Crystal & Symmetry & Case & Method & Remark & Result & measured \\
\hline
Bi2AsS2 & C2/m & - & r2SCAN+rVV10 & - & volume 25.7 Å³/atom & - \\
2H-barium nickel trioxide & - & (10$\bar{1}$0) surface & r2SCAN+U+rVV10 & - & semilocal electron affinity 2.45 eV; semilocal ionisation energy 4.40 eV & - \\
TlIn11(PF6)12 & P-3m1 & - & r2SCAN meta-GGA & - & formation energy -2.63 eV/atom & - \\
tetragonal Mn$_{2}$Si$_{2}$Y(104) & I4/mmm, No. 139 & - & r2SCAN meta-GGA & - & surface energy 1.69 J/m2 & - \\
orthorhombic Ge$_{4}$Ti$_{5}$ & Pnma, No. 62 & - & r2SCAN meta-GGA & - & shear modulus 86 GPa; Young's modulus 214 GPa & - \\
orthorhombic BiNbO$_{4}$ & - & - & HSE06 hybrid DFT & - & formation energy -2.14 eV/atom & - \\
tetragonal ordered BeSn$_{0.5}$Si$_{0.5}$As$_{2}$ & I$\bar{4}$, No. 82 & Sb incorporated on the Sn sublattice (SbSn) & r2SCAN, against HSE06's band edges & - & defect's donor level, below the conduction-band bottom 0.17 eV; defect's deepest level, from the nearer band edge 0.17 eV; peak of the defect's emission 1.05 eV; defect's classical barrier to capture 2.98 eV & - \\
orthorhombic Mg$_{56}$N$_{48}$Si$_{7}$Ti & F222, No. 22 & - & r2SCAN meta-GGA & - & density 2.96 g/cm³; energy above competing phases 90 meV/atom; cohesive energy 4.21 eV/atom & - \\
pyrochlore Ir$_{2}$O$_{7}$Pb$_{2}$ & - & - & r2SCAN meta-GGA & - & bulk modulus 173 GPa & - \\
AgMg2GaS4 & I-42m & - & a calculation of effective masses (r2SCAN on HSE06's structure, without spin-orbit coupling) & - & density-of-states mass of the electrons 0.25 mₑ; density-of-states mass of the holes 6.83 mₑ; mean hole mass 2.92 mₑ; electrons' least distance to the next band, among the states near their edge 0.94 eV; electron mass in the lightest direction 0.25 mₑ; electron mass in the heaviest direction 0.27 mₑ & - \\
TiRu7O16 & Immm & (100) surface & r2SCAN meta-GGA & - & adsorption energy of H2O by r2SCAN -1.25 eV; adsorption energy of NH3 by r2SCAN -1.72 eV; adsorption energy of H2O less that of NH3 by r2SCAN 0.475 eV & - \\
orthorhombic Be$_{3}$Ga$_{2}$Nb$_{3}$(010) & Cmcm, No. 63 & - & r2SCAN meta-GGA & on (010), next to Be and Nb & energy of H2O's fragments side by side in r2SCAN -2.92 eV & - \\
tetragonal double perovskite CaO$_{6}$Sr$_{2}$W & - & - & r2SCAN+rVV10 & - & density 6.01 g/cm³; energy above competing phases 16 meV/atom; cohesive energy 6.26 eV/atom & - \\
CsBi4Se7 & C2/m & - & r2SCAN meta-GGA & - & shear modulus 13 GPa; Young's modulus 31 GPa & - \\
CsCl-type AlIr(210) & - & - & r2SCAN meta-GGA & - & work function 4.60 eV & - \\
orthorhombic As$_{2}$BaIr & Cmcm, No. 63 & - & r2SCAN+rVV10 & - & formation energy -0.85 eV/atom & - \\
wurtzite-derived GeMgN$_{2}$ & - & - & a fit to the RPA's screening (on r2SCAN's bands) & - & inverse range of the screening 1.36 Å⁻¹ & - \\
orthorhombic N$_{4}$Ta$_{2}$Y & Cmcm, No. 63 & temperature: 1300, phases: crystal & r2SCAN meta-GGA & - & volume of the crystal at 1300 K, by ab initio dynamics 12.08 Å³ per atom & - \\
cubic Mg$_{3}$P$_{2}$ & Ia$\bar{3}$, No. 206 & spin-unpolarized & r2SCAN+rVV10 & - & calculated least direct gap 1.92 eV & Mg3P2 (Ia-3): band gap = 1.6 eV (approximate value) \\
orthorhombic CaIn$_{4}$Ni & Cmcm, No. 63 & - & r2SCAN meta-GGA & - & volume 22.4 Å³/atom & volume = 22.13 Å³/atom (diffraction) \\
orthorhombic Ag$_{2}$GeSeTe$_{2}$ & Cmc2$_{1}$, No. 36 & - & HSE06+D3 & - & volume 27.9 Å³/atom & - \\
tetragonal AlPt$_{4}$Zn$_{3}$(112) & I4/mmm, No. 139 & - & r2SCAN meta-GGA & - & work function 4.56 eV & - \\
orthorhombic Er$_{3}$Ga$_{8}$Rh$_{3}$(123) & Immm, No. 71 & - & r2SCAN meta-GGA & - & surface energy 1.35 J/m2 & - \\
orthorhombic Mg$_{16}$NS$_{15}$ & Fmm2, No. 42 & - & r2SCANh & the magnetic order is undecided & magnetic moment 0.00 μB/atom & - \\
LiCu & Fd-3m & - & r2SCAN meta-GGA & - & volume 12.5 Å³/atom & - \\
orthorhombic AlCuTi & Imma, No. 74 & - & DFT (PBEsol) & - & density 5.39 g/cm³; energy above competing phases 29 meV/atom; states at Fermi level 0.78 per eV per atom & - \\
chalcopyrite AlCuSe$_{2}$ & - & - & r2SCAN, without spin-orbit coupling, over all directions & - & electron effective mass 0.16 m_e & - \\
BaSrZnWO6 & F-43m & - & r2SCAN meta-GGA & - & volume 13.0 Å³/atom & - \\
BiSe2 & C2/m & orbitals: Bi Se & r2SCAN+D3 & - & share of Bi p at the bottom of a free layer's empty states 67 %; share of Se s at the bottom of a free layer's empty states 6 %; share of Se p at the bottom of a free layer's empty states 22 % & - \\
orthorhombic BiO$_{4}$Ta & - & Mn incorporated on the Bi sublattice (MnBi) & r2SCAN, against HSE06's band edges & - & defect's donor level, below the conduction-band bottom 3.23 eV; defect's acceptor level, above the valence-band top 2.24 eV; defect's deepest level, from the nearer band edge 2.22 eV & - \\
triclinic Cd$_{7}$CrHg$_{8}$S$_{8}$Te$_{8}$ & P1, No. 1 & - & r2SCAN+rVV10 & - & volume 29.4 Å³/atom & - \\
hexagonal ordered MoTe$_{1.5}$Se$_{0.5}$ & P6$_{3}$/mmc, No. 194 & - & DD-RSH-CAM with spin-orbit coupling & - & calculated excess of the least direct gap over the band gap by DD-RSH-CAM 0.03 eV & - \\